Q: What does DFT-LDA give for WZn2BaN4 (I-42m, No. 121)?
A: The computed least direct gap is 1.72 eV.

Task: estimate the optB86b-vdW result for H2F5NO (Pm, No. 6).
Answer: density 1.97 g/cm³ and energy above competing phases -53 meV/atom

Q: What does r2SCAN+rVV10 give for Hg2UO4 (P2/m)?
A: The formation energy is -1.99 eV/atom.

Q: What does linear response in r2SCAN give for DyAu2Al2 (P4/nmm)?
A: The electron-phonon coupling λ is 0.47.

Task: estimate the r2SCAN meta-GGA result for NiLi2Sb (F-43m, No. 216).
Answer: density 5.67 g/cm³, energy above competing phases 63 meV/atom, cohesive energy 3.06 eV/atom and states at Fermi level 0.39 per eV per atom

Task: estimate the HSE06 hybrid DFT result for NaAuC2N2 (R-3m, No. 166).
Answer: computed band gap 3.10 eV

Q: What does PBE0 give for Nb3ZnNaO9 (Cc, No. 9)?
A: The volume is 12.2 Å³/atom.

Task: estimate the r2SCAN meta-GGA result for Al2CuTi (P4/mmm, No. 123).
Answer: volume 14.4 Å³/atom

Q: What does r2SCAN meta-GGA give for SrZnAl (Pnma)?
A: The volume is 24.2 Å³/atom.

Task: estimate the r2SCAN+U result for VLiPO4 (Pnma, No. 62).
Answer: formation energy -2.54 eV/atom

Task: estimate the r2SCAN meta-GGA result for Li12BaGe4 (Im-3).
Answer: density 1.92 g/cm³, energy above competing phases 271 meV/atom, cohesive energy 2.27 eV/atom and states at Fermi level 0.58 per eV per atom

Task: estimate the HSE06 hybrid DFT result for Cs3GaWO6 (P2).
Answer: computed least direct gap 4.92 eV

Task: estimate the r2SCAN meta-GGA result for RuNb2 (P-3m1, No. 164).
Answer: computed band gap 0.00 eV

Q: What does HSE06 hybrid DFT give for Ta3Sr2KO10 (Amm2, No. 38)?
A: The computed least direct gap is 4.01 eV, the density is 6.48 g/cm³ and the energy above competing phases is 16 meV/atom.

Task: estimate the GGA-PBEsol result for AlRhTh (P-62m, No. 189).
Answer: resistivity at 300 K 39.6 μΩ cm

Task: estimate the HSE06 hybrid DFT result for Ba3HfO5 (P4/mmm).
Answer: computed least direct gap 4.13 eV

Q: What does HSE06 hybrid DFT give for GaGeSiAs (R3m, No. 160)?
A: The computed band gap is 1.32 eV.

Q: What does r2SCAN meta-GGA give for PdLi2NaH3 (P4/mmm, No. 123)?
A: The magnetic moment is 0.00 μB/atom.

Task: estimate the HSE06+D3 result for K4H3Cl (Pm-3m).
Answer: computed least direct gap 4.42 eV, density 1.63 g/cm³ and energy above competing phases 47 meV/atom

Task: estimate the Boltzmann transport at a constant relaxation time (r2SCAN's bands fitted to HSE06's, with spin-orbit coupling) result for LuLiTe2 (P-3m1, No. 164) (temperature: 600, bands: hse06, doping: 20).
Answer: Seebeck coefficient with 10²⁰ electrons per cm³ at 600 K from the bands alone -266 μV/K, conductivity mass with 10²⁰ electrons per cm³ at 600 K 0.52 mₑ, complexity factor with 10²⁰ electrons per cm³ at 600 K 6.4, peak power factor with electrons at 600 K for 10 fs 59.0 μW/(cm K²), peak power factor with electrons at 600 K for 10 fs along the best axis 87.7 μW/(cm K²) and ratio of the best axis's peak power factor with electrons at 600 K to the worst axis's at that doping 27.0

Q: What does HSE06 hybrid DFT give for La2SiO4I2 (P21/c, No. 14)?
A: The computed band gap is 4.57 eV.

Q: What does r2SCAN meta-GGA give for MoLiN2 (R-3m, No. 166)?
A: The formation energy is -0.58 eV/atom.
Experimentally, MoLiN2 (R3) has a formation enthalpy of -390 kJ/mol (high-temperature calorimetry).

Q: What does r2SCAN+rVV10 give for BiSbBr2 (C2/m, No. 12)?
A: The hole mass in the heaviest direction is 0.76 mₑ, the holes' distance to the next band at their edge is 0.75 eV, the electrons' least distance to the next band, among the states near their edge is 0.01 eV, the holes' least distance to the next band, among the states near their edge is 0.65 eV and the mean mass of the heavier carrier is 0.44 mₑ.

Task: estimate the r2SCAN meta-GGA result for C6H4O4N4 (P-1).
Answer: electronic permittivity by r2SCAN 3.19

Q: What does r2SCAN meta-GGA give for cesium hexafluorotantalate (Pa-3, No. 205)?
A: The computed least direct gap is 7.26 eV.

Task: estimate the r2SCAN+rVV10 result for SnIn2MgP4 (Pmn21, No. 31).
Answer: formation energy -0.38 eV/atom

Q: What does anisotropic Eliashberg theory in PBEsol give for BaPdPtIn2 (I4mm)?
A: The superconducting temperature by anisotropic Eliashberg theory is 0.2 K.

Task: estimate the an independent-particle absorption spectrum (r2SCAN, shifted to HSE06's gap) result for ReSr2NaO6 (I4/m, No. 87).
Answer: birefringence at 589 nm 0.013, refractive index at 589 nm 2.23 and computed height of the onset of absorption above the band gap 0.26 eV

Task: estimate the HSE06 hybrid DFT result for NbSbO4 (Cc, No. 9).
Answer: computed least direct gap 3.74 eV
When NbSbO4 (Pna21) is measured, the band gap is 3.1 eV (powder, diffuse reflectance).

Task: estimate the r2SCAN+rVV10 with independent particles and r2SCAN+rVV10's gap result for tetragonal BiOI (P4/nmm).
Answer: electronic permittivity by independent particles 7.49 and spread of the onset of absorption between polarisations 0.39 eV

Task: estimate the HSE06 hybrid DFT result for Y6TeO12 (R-3, No. 148).
Answer: computed least direct gap 4.91 eV

Task: estimate the r2SCAN meta-GGA result for Rb6SeI (Amm2).
Answer: volume 60.0 Å³/atom